Computed values

compound  symmetry  system  functional  result  observed
Ba₂SrTi₃O₉  Amm2  under uniaxial strain of -2.25% in the [100] direction  PBE  theoretical band gap E_g 2.44 eV  -
Si2GeSn  P-4m2  -1% biaxial strain in the (110) plane  PET-MAD-S 1.6 (machine-learned potential)  energy relative to the unstrained structure 1.501 meV atom⁻¹; average in-plane stress (tensile positive) -1.026 GPa  -
SnPtS₂Te₂  P2/m  (001) biaxial strain, ε = +0.75%  PBEsol  relative change in the (001) interplanar spacing -0.516 %  -
Sr2TiVO6  P4/mmm  -0.8% biaxial strain in the (100) plane  MACE-MPA-0 (machine-learned potential)  energy relative to the unstrained structure 1.628 meV atom⁻¹; average in-plane stress (tensile positive) -2.703 GPa  -
beta-GaS  P6₃/mmc  (0001) biaxial strain, ε = +1.5%  LDA  energy relative to the unstrained structure 4.221 meV atom⁻¹; average in-plane stress (tensile positive) 2.130 GPa  -
Ga₃P₂As  P3m1  under uniaxial strain of +1.5% in the [0001] direction  PBEsol  cell volume per atom 21.6 Å3/atom  -
Fe4CoPt2Ni  Cm  -2.25% biaxial strain in the (001) plane  PBEsol  cell volume per atom 11.9 Å3/atom  -
Ag  Im-3m  -  GFN1-xTB (tight binding)  cell volume per atom 19.1 Å3/atom  Ag (Fm-3m): volume 17.05 Å³/atom (293 K, diffraction)
Fe₅Co₄Pd  P4/mmm  -  PBEsol  ΔE_f -0.01 eV per atom  -
HfTaNi₂  P4/mmm  -  PBEsol  ΔE_f -0.26 eV per atom  -
Mo4S4SeTe3  Pm  -  r²SCAN+D3(BJ)  cell volume per atom 21.4 Å3/atom  -
ordered Sr₀.₅Ca₀.₅ZrO₃  Imm2  external pressure of 20 GPa  WC  theoretical minimum vertical band gap 3.849 eV  -